{"compound": "La-Pt-Be compound LaPt2Be2", "space_group": "I4/mmm", "method": "r²SCAN", "total magnetic moment per atom [μB per atom]": 0.00}
{"compound": "cesium platinum carbide Cs2PtC2", "space_group": "P-3m1", "method": "r²SCAN", "crystallographic density Dx [g/cm³]": 5.51, "energy relative to competing phases [meV/atom]": -52, "crystal binding energy relative to isolated atoms [eV per atom]": 4.63}
{"compound": "ZnNi2TeO6", "space_group": "R3", "method": "r²SCAN", "E_f [eV per atom]": -1.26}
{"compound": "As2Te3", "space_group": "Cm", "method": "rev-vdW-DF2", "energy cost of exfoliation per unit area (ΔE_exf) [meV Å⁻²]": 24.5}
{"compound": "La2GdO4Cl", "space_group": "P4/mmm", "method": "r²SCAN+rVV10", "E_f [eV per atom]": -3.58}
{"compound": "rubidium rhodium niobium oxide RbRh2NbO6", "space_group": "P6322", "method": "r²SCAN+rVV10", "total magnetic moment per atom [μB per atom]": 0.00}
{"compound": "vanadium oxide VO", "space_group": "R3m", "method": "r²SCAN+U", "atomic volume [A^3/atom]": 10.1, "experiment": "VO (Fm-3m): volume 8.57 Å³/atom (diffraction)"}
{"compound": "Al2B3O6N", "space_group": "R3m", "method": "r²SCAN", "crystallographic density Dx [g/cm³]": 3.22, "energy relative to competing phases [meV/atom]": 175, "crystal binding energy relative to isolated atoms [eV per atom]": 6.50}
{"compound": "Mn-Al compound Mn7Al2", "space_group": "P42/mnm", "method": "r²SCAN", "crystallographic density Dx [g/cm³]": 5.74, "crystal binding energy relative to isolated atoms [eV per atom]": 3.44, "total density of states (TDOS) at EF [per eV per atom]": 0.75}
{"compound": "iron osmium chloride FeOsCl6", "space_group": "R-3", "method": "r²SCAN+U", "crystallographic density Dx [g/cm³]": 4.40}
{"compound": "Ni-Zn-Sn compound Ni8Zn5Sn3", "space_group": "Pm-3m", "method": "r²SCAN", "bulk modulus B [GPa]": 159}
{"compound": "cesium cobalt molybdenum chloride CsCoMoCl6", "space_group": "F-43m", "method": "r²SCAN+U", "computed bandgap [eV]": 2.02}